monoclinic ordered LiGa0.5Al0.5O2 [C2/m, No. 12], (010)-plane biaxial strain: +1.5%; DFT (PBEsol); cell volume per atom: 8.7 Å³ per atom
monoclinic ordered Hf0.8Zr0.2O2 [C2/m, No. 12], 2.5 GPa; SevenNet-l3i5 (machine-learned potential); cell volume per atom: 10.9 Å³ per atom
HgZnS2 [P3m1]; DFT (PBE); cell volume per atom: 23.4 Å³ per atom
rhombohedral CuSbS2 [R-3m, No. 166]; DFT (PBE); cell volume per atom: 19.3 Å³ per atom [lab value: CuSbS2 (Pnma): volume 20.70 Å³/atom (diffraction)]
trigonal WNbS2Se2 [P3m1, No. 156]; GFN1-xTB (tight binding); cell volume per atom: 17.6 Å³ per atom
monoclinic Ta3S4 [C2/m, No. 12], ε_[100] = +1%, uniaxial; PET-OMat-S (machine-learned potential); cell volume per atom: 17.6 Å³ per atom
PtReSe4 [P3m1]; rev-vdW-DF2; cell volume per atom: 21.6 Å³ per atom
cubic BaSnSO6 [F-43m, No. 216]; r2SCAN meta-GGA; cell volume per atom: 12.1 Å³ per atom
tetragonal InPbTe2 [P4/mmm, No. 123]; DFT (PBEsol); cell volume per atom: 31.4 Å³ per atom
AgTaO3 [Pm-3m]; r2SCAN meta-GGA; cell volume per atom: 12.4 Å³ per atom [lab value: AgTaO3 (R3c): volume 12.10 Å³/atom (diffraction)]
A15 Mo3Al [Pm-3n]; DFT (PBE); cell volume per atom: 15.3 Å³ per atom
Pt5Pd3Si8 [Pm]; PET-OMAD-S (machine-learned potential); cell volume per atom: 14.8 Å³ per atom
monoclinic Sr4MgTi3O10 [Cm, No. 8]; DFT (PBEsol); cell volume per atom: 14.2 Å³ per atom
face-centered cubic Co; DFT (PBE); cell volume per atom: 10.8 Å³ per atom [lab value: volume 11.13 Å³/atom (291 K, diffraction)]
Mg2AuCu3 [R-3m], -0.75% biaxial strain in the (0001) plane; SevenNet-l3i5 (machine-learned potential); cell volume per atom: 15.5 Å³ per atom
CaTiO3 [R3m]; DFT (PBE); cell volume per atom: 11.9 Å³ per atom [lab value: CaTiO3 (Pnma): volume 11.18 Å³/atom (diffraction)]
antifluorite Mg2Sn [Fm-3m, No. 225], 2 GPa; DFT-LDA; cell volume per atom: 23.7 Å³ per atom [lab value: Mg2Sn (Fm-3m) at ambient pressure: volume 25.80 Å³/atom (diffraction)]
In3AsSb2 [I-4m2]; DFT (PBE); cell volume per atom: 34.4 Å³ per atom
rhombohedral PbSnO2 [R3m, No. 160], (0001)-plane biaxial strain: -1.5%; DFT-LDA; cell volume per atom: 17.2 Å³ per atom
tetragonal LaRhGe3 [I4mm, No. 107]; DFT (PBEsol); cell volume per atom: 19.4 Å³ per atom
monoclinic PdNi7 [C2/m, No. 12]; PET-OMat-S (machine-learned potential); cell volume per atom: 11.4 Å³ per atom
cubic Li3SrAlTe4 [P-43m, No. 215], (001)-plane biaxial strain: +2%; PET-OMat-S (machine-learned potential); cell volume per atom: 32.5 Å³ per atom
rock salt SnTe [Fm-3m, No. 225]; DFT (PBE); cell volume per atom: 33.4 Å³ per atom [lab value: volume 31.45 Å³/atom (diffraction)]
hexagonal TiO2 [P6_222, No. 180], 6 GPa; CHGNet 0.3.0+D3(BJ) (machine-learned potential); cell volume per atom: 18.3 Å³ per atom [lab value: TiO2 (P42/mnm) at ambient pressure: volume 10.41 Å³/atom (diffraction)]